Computed values

| compound | space group | system | experimental value | method | remark | result |
|---|---|---|---|---|---|---|
| Cu2PbP2Cl2 | Fmm2 | - | - | DFT (LDA) | - | density of states within about 0.2 eV of the Fermi energy 0.423 states/eV per atom |
| CsCoNb2O7 | Pmc21 | - | - | DFT (r2SCAN) | - | maximum site-projected spin moment 2.940 Bohr magnetons |
| RbAu3Se2 | P-3m1 | +1.2% biaxial strain in the (0001) plane | - | revPBE | - | electron effective mass 0.33 m0 |
| GaAl3As3Sb | Cm | +1.5% shear strain between [001] and [010] | - | GFN1-xTB (tight binding) | - | strain-induced change in total energy 0.221 meV atom⁻¹; shearing stress 0.318 GPa |
| NaBi | P4/mmm | at 1.5 GPa | - | revPBE | - | mean atomic volume 28.6 Å³/atom |
| GaAl3P3As | Cm | +1% biaxial strain in the (001) plane | - | DFT-PBEsol | - | electron effective mass 0.37 m0 |
| KScPb2O6 | Amm2 | at 4 GPa | - | PET-OMat-S (machine-learned potential) | - | mean atomic volume 15.2 Å³/atom |
| ZrCo6Ge3Si3 | P-6m2 | - | - | SevenNet-0 (machine-learned potential) | - | elastic modulus C44 48.73 GPa; Voigt-Reuss-Hill Poisson ratio ν_VRH 0.363; speed of sound (longitudinal, polycrystalline) 6.183 km s⁻¹; S-wave velocity of the polycrystalline material 2.864 km s⁻¹; elastic Debye temperature θ_D 410.6 K |
| silicon nitride | P63/m | at 20 GPa, started as P63 | - | PBEsol+D3(BJ) | - | enthalpy relative to the I-43d phase 35.39 meV atom⁻¹ |
| Mg2SnS3 | P-3m1 | - | - | PET-OMat-S (machine-learned potential) | - | bulk modulus 64 GPa |
| HfSSe | P-3m1 | - | - | PBE+D3(BJ) | - | mean atomic volume 22.8 Å³/atom |
| SnC3Si | R3m | at 8 GPa | - | MACE-MPA-0 (machine-learned potential) | - | mean atomic volume 11.3 Å³/atom |
| ordered GeS0.5Se0.5 | Pmn21 | -1.6% biaxial strain in the (010) plane | - | DFT (LDA) | - | harmonic mean of the directional hole effective masses 0.246 m0 |
| AlCu | R-3m | - | - | PW91 | - | density of states within about 0.2 eV of the Fermi energy 0.326 states/eV per atom; average Fermi velocity 9.640 10⁵ m/s |
| Na4Cr4PAs3 | Pmm2 | - | - | PET-OMat-S (machine-learned potential) | - | mean atomic volume 19.4 Å³/atom |
| PdNi3In2 | P-6m2 | -1.5% biaxial strain in the (0001) plane | - | DFT-PBEsol | - | mean atomic volume 15.5 Å³/atom |
| CaPb5SnGeO2 | Amm2 | - | - | MACE-MPA-0 (machine-learned potential) | - | mean atomic volume 25.4 Å³/atom |
| NbN | Fm-3m | - | shear modulus = 165 GPa (Voigt average of elastic constants measured by neutron scattering), Young's modulus = 400 GPa (sound velocity), C11 = 608 GPa (295 K, neutron scattering), C12 = 134 GPa (295 K, neutron scattering) | DFT (LDA) | - | density of states within about 0.2 eV of the Fermi energy 0.442 states/eV per atom; average Fermi velocity 8.756 10⁵ m/s; Voigt–Reuss–Hill shear modulus 148.6 GPa; isotropic Young's modulus in the Voigt–Reuss–Hill (VRH) scheme 389.8 GPa; elastic modulus C11 751.4 GPa; elastic modulus C12 140.4 GPa |
| GeSnO2 | P4mm | - | - | rev-vdW-DF2 | without LO-TO splitting | maximum zone-center phonon frequency (no LO-TO splitting) 462 cm-1 |
| W2MoCrN4 | P-3m1 | -3% uniaxial strain along [0001] | - | DFT-PBEsol | doubtful: the average over energy may be far from the value at the Fermi level itself, and can even change the other way | density of states within about 0.2 eV of the Fermi energy 0.445 states/eV per atom |
| YScIn2N4 | Cm | +4.5% shear strain between [001] and [010] | - | GLLB-SC | doubtful | harmonic mean of the directional hole effective masses 0.651 m0 |
| Mg2ZnO3 | Immm | - | - | DFT-PBE | - | mean atomic volume 9.8 Å³/atom |
| CdHgZnSe3 | C2221 | - | - | PET-OMat-S (machine-learned potential) | - | S-wave velocity of the polycrystalline material 1.730 km s⁻¹; elastic Debye temperature θ_D 190.2 K |
| silver chromium diselenide | R3m | +1.5% biaxial strain in the (11-20) plane | - | PET-OMat-S (machine-learned potential) | - | strain-induced change in total energy 3.264 meV atom⁻¹; avg. in-plane stress (+ = tension) 1.612 GPa |